Simulation summary

* Mo1 Se3 Ta1 Te1, chromium-on-molybdenum substitution (CrMo) (next to 3 Se and 3 Te) in a sheet, 1 out of 6: r²SCAN total spin magnetic moment of the cell 0.005 μB, maximum site-projected spin moment 2.438 μB
* A15 Nb₃Ge, rhodium-on-germanium substitution (RhGe), x_Rh = 25%: vdW-DF2 DOS within ~0.4 eV of E_F 1.052 states/eV per atom
* In2V2O7 in C2/m, (110) surface, 15.4 Å film: HSE (remark: doubtful: the cells may be in different spin or electronic states, so their differences needn't come from the stated change) valence band maximum below the vacuum level 6.05 eV
* Ag1 Br3 Cl1 Rb2 in #38: HSE K_0 10 GPa
* Mg1 Mn2 Rh3 in #123, tin-on-magnesium substitution (SnMg), 1 out of 4: PBEsol+DMFT largest paramagnetic-state d-shell local moment at long times 3.865 μB, largest instantaneous d-electron local moment 3.987 μB
* As6 Ga5 In3 P2 in #5, neutral vacant gallium site (VGa) (site 1 of 4), supercell size: 32 atoms: r²SCAN mean radial shift ⟨Δr⟩ of the defect's first neighbours (negative if inward) -0.013 angstrom, greatest distance moved by any host atom 0.149 angstrom
* rock-salt InP in Fm-3m, Sc substituting for In, 1 in 16: SCAN+rVV10 DOS within ~0.4 eV of E_F 0.453 states/eV per atom
* Cu2CdSnTe4 in I-42m, Se substituting for Cd, 1 in 4: r²SCAN+SOC (remark: doubtful: it includes the strain energy of another functional's geometry) energy of substitution 2.15 eV
* Ag1 Ga6 Sr1 in #123: r²SCAN+SOC formation energy -0.29 eV/atom
* Cr2 K2 O7 in #15, neutral vacant chromium site (VCr), supercell size: 44 atoms: HSE computed max. energy gap near E_F 2.737 eV, computed ε(lowest unoccupied) − ε(highest occupied) 2.737 eV, total spin magnetic moment of the cell 6 μB, maximum site-projected spin moment 1.707 μB
* BaNbAs in P4/nmm: HSE DOS within ~0.4 eV of E_F 0.330 states/eV per atom
* Hf3 Mg5 in #123, indium-on-magnesium substitution (InMg) (site 3 of 3), 1 out of 20: GGA-PBEsol (remark: doubtful) energy of substitution -0.38 eV
* Po in #221: WC mean atomic volume 36.5 A^3/atom; vs lab value: volume 37.43 Å³/atom (283 K, diffraction)
* ScAg2InO4 in P-3m1, (11-20) surface, 8.1 Å film: HSE surface energy 0.97 J m-2
* Ge1 Si7 Ti3 V1 in #3, neutral vacant titanium site (Va(Ti)) (next to 10 Si), relative to the pure elements, supercell of 36 atoms: HSE (remark: doubtful: it includes the strain energy of another functional's geometry) defect formation energy 4.26 eV
* rock-salt PbSe: r²SCAN median optical transition energy 2.895 eV
* CrPt6Au in P4/mmm, neutral Cr-on-Pt antisite (next to 4 Cr and 8 Pt), 32-atom cell: r²SCAN (remark: doubtful) total spin magnetic moment of the cell 13.32 μB
* O8 Sr1 V3 in #12, (100) face, slab thickness = 12.9 Å: SOGGA vacuum work function 4.92 eV
* Al1 As1 Se1 Zn1 in #160, (11-20) face, slab thickness = 6.0 Å: TASK valence band maximum below the vacuum level 5.77 eV
* Ge1 Sc5 Te5 in #2: r²SCAN+SOC DOS within ~0.4 eV of E_F 0.308 states/eV per atom
* Ge1 Se1 Te1 in #156, atomically thin sheet, 2L: r²SCAN+D3(BJ) DOS within ~0.2 eV of E_F 0.505 states/eV per atom
* Ti2CrMnO8 in Cm: GGA-PBEsol formation energy -2.43 eV/atom
* As2 Bi1 Sc4 in #11, lead-on-bismuth substitution (PbBi), 1 out of 4: vdW-DF2 DOS within ~0.4 eV of E_F 0.687 states/eV per atom
* Hf1 Se2, chlorine-on-selenium substitution (ClSe) in a sheet, 1 out of 32: r²SCAN lattice parameter along the a axis 3.765 angstrom, thickness between the outermost atoms 3.187 angstrom, ⟨d_NN⟩ (dopant site, 3-fold coordination) 2.715 angstrom, ΔA_atom/A_atom -0.545 %